First-principles data

When the (001) surface plane of FrCdI3 (space group #12) (12.2-Å-thick slab) is calculated with HISS+SOC, the calculated energy band gap is 4.15 eV.
We ran LDA on the (001) surface plane of Sr2CrN3 (space group #2) (18.1-Å-thick slab) and found that its calculated energy band gap is 0.78 eV.
When SrCaScCuO6 (space group #216) is calculated with HSE06 (remark: doubtful), the calculated energy band gap is 0.87 eV.
We ran HSE06 on the (110) surface plane of MgTaPt2 (space group #123) (12.1-Å-thick slab) and found that its calculated energy band gap is 0.00 eV.
We ran HSE06 on Cu2HfSeS2 (space group #11) and found that its calculated energy band gap is 1.45 eV.
Measurements on bulk MoRh2 (ε, hexagonal, P63/mmc) find a band gap of 0 eV (a metal, no gap). When the (001) surface plane of MoRh2 (space group #62) (8.2-Å-thick slab) is calculated with HISS, the calculated energy band gap is 0.00 eV.
As measured, bulk BaAl2S4 (cubic, Pa-3) has a band gap of 4.1 eV. When the (100) surface plane of barium thioaluminate (BaAl2S4) (space group #97) (7.7-Å-thick slab) is calculated with r2SCAN+D4, the calculated energy band gap is 3.94 eV.
Experimentally, TiFe2Si (full Heusler L2_1, Fm-3m) has a band gap of 0.4 eV (film, 300 K, optical absorption). We ran r2SCAN+rVV10 on the (110) surface plane of full-Heusler TiFe2Si (6.0-Å-thick slab) (remark: doubtful) and found that its calculated energy band gap is 0.00 eV.
When the (110) surface plane of Mn3IrSi (space group #198) (8.8-Å-thick slab) is calculated with HSE06, the calculated energy band gap is 0.00 eV.
We ran HISS on the (001) surface of NiSeS (space group P213) (11.3 Å film) (remark: doubtful) and found that its calculated energy band gap is 0.39 eV.
When the (11-20) surface plane of NaAcPo2 (space group #166) (4.8-Å-thick slab) is calculated with HSE06, the calculated energy band gap is 2.57 eV.
As measured, MoAl2 (phase not stated) has a band gap of 0 eV (metallic, no gap). When MoAl2 (space group #63) is calculated with r2SCAN, the calculated energy band gap is 0.00 eV.
We ran HSE06 on D019 Co3Pt (space group #194) and found that its calculated energy band gap is 0.00 eV.
We ran HISS+SOC on the (11-20) surface plane of ULa2O6 (space group #164) (5.9-Å-thick slab) and found that its calculated energy band gap is 4.16 eV.
We ran r2SCAN on the (100) surface plane of Sr2HfTe4 (space group #55) (8.2-Å-thick slab) and found that its calculated energy band gap is 1.34 eV.
When Y2ScGaC2O2 (space group #10) is calculated with HSE06, the calculated energy band gap is 1.17 eV.